DFT results

compound; symmetry; system; theory; remark; result; experimental value
Li2O; Pn-3m; -; PBE+D3; without LO-TO splitting; highest optical phonon frequency at Γ 782 cm⁻¹; Li2O (antifluorite, Fm-3m): highest zone-centre phonon 520 cm⁻¹ (powder, Raman spectroscopy)
dhcp copper; -; -; vdW-DF2; -; volume 13.0 Å^3/atom; Cu (Fm-3m): volume 11.81 Å³/atom (diffraction)
LaScSi2O7; No. 5; -; DFT (PBE); -; calculated minimum vertical band gap 4.781 eV; -
Cs2HBr; No. 123; -; revPBE; -; electron effective mass 0.40 mₑ; -
ZnCdSi2O6; No. 146; uniaxial [1-100] strain of +3%; PBE+D3(BJ); doubtful; hole effective mass m_h* harmonically averaged over directions 2.054 mₑ; -
HfSiC2; No. 160; pressurized to 3 GPa; DFT (PBE); without LO-TO splitting; highest optical phonon frequency at Γ 783 cm⁻¹; -
NiCoSi4; No. 123; uniaxial [001] strain of +0.75%; DFT (PBE); -; DOS within ~0.2 eV of E_F 0.202 states/eV per atom; -
ordered MoSe1.5Te0.5; No. 156; uniaxial [0001] strain of +1.5%; DFT-LDA; -; calculated band-gap energy 0.59 eV; MoSe1.5Te0.5 (alloy, P63/mmc): optical gap 1.42 eV (1 layer, photoluminescence peak)
titanium dioxide(B); -; uniaxial [010] strain of -3%; GFN1-xTB (tight binding); -; calculated band-gap energy 2.11 eV; TiO2 (TiO2 (B), C2/m): band gap 3.0 eV (n-type)
FeCaO2; No. 65; -; PET-OMat-S (machine-learned potential); not the ground state; volume 12.6 Å^3/atom; FeCaO2 (P4/mmm): volume 12.69 Å³/atom (diffraction)
NbCrN2; P4/mmm; on the lattice of NbVN2; DFT (PBEsol); -; calculated band-gap energy 0.00 eV; -
Zr4MoN5; R-3m; -; DFT (PBEsol); -; DOS within ~0.2 eV of E_F 0.436 states/eV per atom; -
CuPt-ordered In0.5Ga0.5As; -; -; r2SCAN meta-GGA; -; frequency of the lowest Γ-point optical mode (negative values denote imaginary frequencies) 51.67 cm⁻¹; -
La2Na2Si3O10; No. 139; -; DFT (PBEsol); -; calculated minimum vertical band gap 3.633 eV; -
ordered Ge0.5Si0.5O2; No. 4; uniaxial [100] strain of -3%; SevenNet-l3i5 (machine-learned potential); -; volume 15.1 Å^3/atom; -
LiKH2O2; No. 6; (100) biaxial strain, ε = -2%; DFT (PBEsol); -; calculated band-gap energy 3.02 eV; -
Ni; P63/mmc; no spin; optB86b-vdW; -; volume 10.6 Å^3/atom; Ni (Fm-3m): volume 10.94 Å³/atom (diffraction)
Sc4YN5; No. 12; -; r2SCAN meta-GGA; doubtful; electron effective mass 0.23 mₑ; -
ordered W0.5Mo0.5O3; No. 103; (001) biaxial strain, ε = -2.25%; r2SCAN meta-GGA; doubtful; electron effective mass 0.31 mₑ; -
Ti3Co2NiSi3; Amm2; +0.75% biaxial strain in the (001) plane; r2SCAN meta-GGA; -; calculated band-gap energy 0.00 eV; -
NbHfSr2O6; No. 123; pressurized to 5 GPa; DFT (PBEsol); -; "lattice constant a 4.021 Å; lattice parameter c 8.066 Å; volumetric mass density 6.908 g/cm3; mean nearest-neighbour distance 2.172 Å; Nb-site bond length averaged over the 6 nearest neighbours 2.005 Å"; -
carbon dioxide (CO2); No. 119; -; MACE-MPA-0 (machine-learned potential); -; volume 8.3 Å^3/atom; CO2 (Pa-3): volume 14.82 Å³/atom (150 K, diffraction)
M'-yttrium tantalate; No. 13; +2% (010) biaxial strain, out-of-plane dimension fixed; GLLB-SC; -; calculated minimum vertical band gap 6.962 eV; unstrained YTaO4 (C2/c): band gap 5.0 eV (transmittance)
barium selenite (BaSeO3); No. 11; -; DFT (PBEsol); -; volume 17.0 Å^3/atom; -